Simulation summary

compound  symmetry  case  functional  result  experiment
MnP-type nickel monosilicide  Pnma  -  DFT (LDA)  mean atomic volume 11.6 A^3/atom  volume 12.09 Å³/atom (diffraction)
Ca3Tl2Cd intermetallic  P-3m1  -  DFT-PBEsol  bulk modulus B_0 37 GPa  -
CrW intermetallic  Pm-3m  -  DFT (LDA)  mean density of states in a window of roughly ±0.4 eV centred on E_F 0.567 states/eV per atom; enthalpy of mixing ΔH_mix with respect to pure Im-3m chromium and Im-3m tungsten 31.77 meV per atom  -
GaHSiSr  P3m1  +3.6% (0001) biaxial strain, out-of-plane dimension fixed  PET-OMat-S (machine-learned potential)  elastic strain energy 23.32 meV per atom; mean in-plane stress (negative in compression) 5.030 GPa  -
hexagonal close-packed lutetium  -  -  DFT-PBEsol  crystallographic density D_x 10.56 g/cm3; mean nearest-neighbor separation 3.335 Å; length of lattice vector a 3.446 Å; cell parameter along the c axis 5.353 Å; average distance from the Lu site to its 12 nearest neighbors 3.390 Å  density 9.841 g/cm³ (293 K, given as specific gravity), a = 3.505 Å (hcp)
BaBrNSr  P2/m  -  DFT (LDA)  mean atomic volume 25.5 A^3/atom  -
rutile germanium dioxide  P42/mnm  +4.5% (100) biaxial strain, out-of-plane dimension fixed  rigid-ion Morse (force field)  elastic strain energy 73.28 meV per atom; mean in-plane stress (negative in compression) 25.06 GPa  -
scandium aluminum nitride ScAlN2  P4/mmm  -  DFT-PBEsol  mean atomic volume 9.9 A^3/atom  -